Calculated properties

InGaAsSb [R3m] by PBE -> a-axis length 4.381 angstrom, lattice parameter c 21.62 angstrom
Ba2AlTaO6 [Fm-3m], Hf substituting for Al, 1 in 4 by PBEsol -> a-axis length 8.023 angstrom, average distance from the dopant site to its 6 nearest neighbors 2.043 angstrom, volume change per atom 3.233 %
InGaAl2N4 [Pm] by PBEsol -> a-axis length 5.240 angstrom, b 3.220 angstrom, lattice parameter c 5.607 angstrom, mass density 5.170 g/cc, mean nearest-neighbour distance 1.923 angstrom, average distance between Ga and its 4 nearest neighbours 1.985 angstrom
CuPt-ordered In2PAs [R3m] by PBE -> a-axis length 4.284 angstrom, lattice parameter c 21.00 angstrom
Nb1 P1 [I4_1md, tetragonal] by PBEsol -> a-axis length 3.317 angstrom, lattice parameter c 11.30 angstrom, mass density 6.617 g/cc, mean nearest-neighbour distance 2.518 angstrom, separation of the closest pair of atoms 2.518 angstrom [experimental value: a = 3.335, c = 11.379 Å (non-centrosymmetric tetragonal, 300 K, powder XRD), density 6.54 g/cm³ (tetragonal, theoretical density)]
Al2 C2 Ta1 Zr3 [P3m1, trigonal], O(C) defect (next to 6 Zr), 1 in 8 by PBEsol -> a-axis length 3.213 angstrom, lattice parameter c 14.31 angstrom, average distance from the dopant site to its 6 nearest neighbors 2.269 angstrom, volume change per atom -1.121 %
Pt3 Se5 Te1 [P31m, trigonal], Ag(Pt) defect, 1 in 9 by rev-vdW-DF2 -> a-axis length 6.674 angstrom, lattice parameter c 5.009 angstrom, average distance from the dopant site to its 6 nearest neighbors 2.704 angstrom, volume change per atom 0.352 %
CaIrO3 [Cmcm] by PBEsol -> a-axis length 3.174 angstrom, b 9.677 angstrom, lattice parameter c 7.247 angstrom [experimental value: a = 3.147, b = 9.863, c = 7.299 Å (post-perovskite, Cmcm setting, quoted from earlier work, on the paper's own axes)]